Calculated properties

Compound	Symmetry	System	Functional	Remark	Computed bandgap [eV]	observed
Zn2SSe	P3m1	-2.25% uniaxial strain along [0001]	HSE06@PBE	-	2.75	-
NbGe	Fm-3m, #225	-	GGA-PBEsol	-	0.00	-
In5GaN6	Pmm2, #25	(001) plane strained biaxially by +1.5%	GGA-PBE	-	0.00	-
Ba2Al4AsP3	P21, #4	-	r2SCAN+D3(BJ)+SOC	-	1.31	-
VRu5Co4	P4/mmm, #123	-	r²SCAN	-	0.00	-
ThHg2	P63/mmc, #194	-	WC	-	0.00	-
Au2CuSn3	P-3m1, #164	-0.75% uniaxial strain parallel to [0001]	GGA-PBEsol	-	0.00	-
titania	Fd-3m, #227	+2.25% equibiaxial strain in (001), other strain components zero	GFN1-xTB (tight binding)	-	3.07	TiO2 (TiO2(B)): band gap 3.0 eV (n-type)
K2Te	Fm-3m	at 1 GPa	mBJ	-	4.12	-
MgMo4Al	C2/m	-1.2% biaxial strain in the (001) plane	r²SCAN	-	0.00	-
boron nitride	Fmm2, #42	-	PBE0	-	5.46	BN (phase not stated): band gap 6.4 eV (300 K, indirect)
WMoO6	P4mm, #99	-	PW91	doubtful: the gap is so narrow that the bands may be crossed or inverted	0.08	-
quartz (silicon dioxide)	P3121, #152	-	HSE06@PBE	-	7.67	band gap 8.9 eV (hexagonal, direct)
Pb2ZrHfO6	R3m, #160	-0.8% uniaxial strain parallel to [0001]	HSE06@PBE	-	4.07	-
InAlO3	R32, #155	(10-10) plane strained biaxially by -2.4%	HSE06@PBE	-	4.04	-
ScInS3	Cm, #8	-	GGA-PBE	-	1.11	-
Sb8Se3Te	P3m1, #156	(0001) plane strained biaxially by -2.4%	SCAN	-	0.00	-
rock-salt RbBr	Fm-3m	+1.5% biaxial strain in the (110) plane	PBE0@PBE	-	6.00	unstrained RbBr (rocksalt, Fm-3m): band gap 7.4 eV
YLuAl2O6	P-3m1	+1.6% biaxial strain in the (10-10) plane	mBJ	-	5.33	-
In3PAs2	P3m1, #156	+3% equibiaxial strain in (0001), other strain components zero	GGA-PBE	doubtful: the gap is so narrow that the bands may be crossed or inverted	0.03	unstrained In3PAs2 (alloy, F-43m): band gap 0.7 eV (0 K, transmission edge and photoluminescence)
Hf2ZrTiS8	Pmm2, #25	at 4.5 gigapascals	HSE03	-	1.03	-
W4S7Te	Cm, #8	-	GW (G0W0@PBE)	-	1.28	-
In6Se5S	-	two-dimensional structure, uniaxial strain of +2% parallel to the shortest primitive vector, no Poisson relaxation	r2SCAN+D3(BJ)	-	1.87	-
TaNbO5	Pmn21, #31	(001) plane strained biaxially by +1.5%	HSE06@PBE	-	4.10	-